DFT-r2SCAN predicts that a Nb_i^{0} center in tantalum niobium oxide Ta3NbO10 (Pm) (pure-element reservoirs, 28-atom supercell) (remark: doubtful: it includes the strain energy of another functional's geometry) has an energy of formation of 2.68 eV.
DFT-PBE gives the (11-20) surface of Al5P3As2 (R3m) (7.9 Å film) (remark: doubtful: it includes the strain energy of another functional's geometry) a surface energy of 0.81 J/m^2.
DFT-PBEsol gives the (110) surface of AlN (F-43m) (6.2 Å film) a surface energy of 2.40 J/m^2.
DFT-PBEsol predicts that a V_In^{0} center (site 1 of 2) in indium gallium aluminum arsenide In2Ga3AlAs6 (Pm) (pure-element reservoirs, 24-atom supercell) (remark: doubtful) has an energy of formation of 2.97 eV.
DFT-r2SCAN predicts that the (11-20) facet of barium calcium gallium phosphide BaCaGa4P4 (P-3m1) (7.9 Å slab) has an ionisation energy of 3.38 eV.
Stillinger-Weber (force field) gives the mercury zinc sulfide Hg2ZnS3 (Imm2) an average volume per atom of 23.2 Å³ per atom.
DFT-PBEsol predicts that the (10-10) facet of α-zirconium (P6_3/mmc) (8.3 Å slab) has a surface energy of 1.86 J/m^2. As measured, Zr (α (hcp), P63/mmc) has a mean surface energy of 1.9 J/m².
HSE06@PBE gives a 2D sheet of 3R-molybdenum(IV) sulfide (R3m) (1L) (remark: doubtful: the step to a band edge, which was taken from another method's bands, may not hold here) an ionisation energy of 6.11 eV. Experimentally, MoS2 (2H monolayer, P63/mmc) has an ionisation energy of 6.02 eV (monolayer, UPS).
DFT-PBE predicts that a C_i^{0} center in intermetallic TiAg (P4/nmm) (supercell size: 32 atoms, chemical potential limit: Ag-rich) (remark: doubtful: it includes the strain energy of another functional's geometry) has an energy of formation of 0.20 eV.
DFT-PBE predicts that a Pb_Al center (next to 3 As and 1 P) in GaAl2P2As (P3m1) (1 out of 8) (remark: doubtful: it includes the strain energy of another functional's geometry) has a substitution energy E_sub of 2.43 eV.
DFT-PBEsol predicts that the (110) facet of lanthanum platinum silicide LaPt2Si2 (P4/nmm) (6.4 Å slab) has a surface energy of 1.46 J/m^2.
DFT-PBEsol gives the (11-20) facet of sulphur (Pm-3m) (8.9 Å slab) a N(E) within ~0.2 eV of E_F of 0.495 states/eV per atom.